Simulation summary

Crystal, Space group, System, Functional, Result, lab value
AlBN₂, #8, +4.5% uniaxial strain along [010], DFT-PBEsol, lattice constant a 11.19 Å; lattice constant b 2.787 Å; lattice constant c 4.872 Å; density 3.092 g/cm³; mean distance to the nearest neighbour 1.599 Å; shortest distance from Al to its first shell of neighbours 1.857 Å, -
Ni₃CoSi₈, #65, +1% biaxial strain in the (001) plane, DFT-PBE, lattice constant a 7.739 Å; lattice constant b 10.91 Å; lattice constant c 3.794 Å; density 4.767 g/cm³; mean distance to the nearest neighbour 2.336 Å; shortest distance from Co to its first shell of neighbours 2.324 Å, -
Sr2TiSnO6, P4/mmm, -, DFT-PBEsol, lattice constant a 5.622 Å; lattice constant c 3.994 Å; density 5.759 g/cm³; mean distance to the nearest neighbour 2.130 Å; shortest distance from Sn to its first shell of neighbours 1.997 Å; longest distance from Sn to its first shell of neighbours 2.039 Å, -
ordered Ge₀.₇₅Si₀.₂₅O₂, #65, +0.5% biaxial strain in the (100) plane, DFT-PBE, lattice constant a 6.227 Å; lattice constant b 6.294 Å; lattice constant c 5.742 Å; density 5.518 g/cm³; mean distance to the nearest neighbour 1.852 Å; shortest distance from O to its first shell of neighbours 1.807 Å, -
Al₂GaSc₃N₆, #38, -2.4% biaxial strain in the (100) plane, DFT-r2SCAN, lattice constant a 4.518 Å; lattice constant b 3.381 Å; lattice constant c 18.10 Å; density 4.115 g/cm³; mean distance to the nearest neighbour 1.931 Å; shortest distance from Sc to its first shell of neighbours 2.004 Å, -
ZnCs₃Br₅, #140, -4.5% biaxial strain in the (001) plane, DFT-r2SCAN, lattice constant a 9.237 Å; lattice constant c 15.94 Å; density 4.217 g/cm³; mean distance to the nearest neighbour 2.927 Å; shortest distance from Br to its first shell of neighbours 2.411 Å; longest distance from Br to its first shell of neighbours 3.986 Å, "unstrained ZnCs3Br5 (I4/mcm): a = 9.633, c = 15.141 Å (X-ray diffraction)"
Co₂LaCaO₆, #225, -, DFT-PBEsol, lattice constant a 7.485 Å; density 6.223 g/cm³; mean distance to the nearest neighbour 2.026 Å, -
ordered Ta₀.₅Nb₀.₅Se₄, #89, +0.8% biaxial strain in the (001) plane, DFT-PBE, lattice constant a 6.040 Å; lattice constant c 6.467 Å; density 6.374 g/cm³; mean distance to the nearest neighbour 2.613 Å; shortest distance from Se to its first shell of neighbours 2.593 Å; longest distance from Se to its first shell of neighbours 2.697 Å, -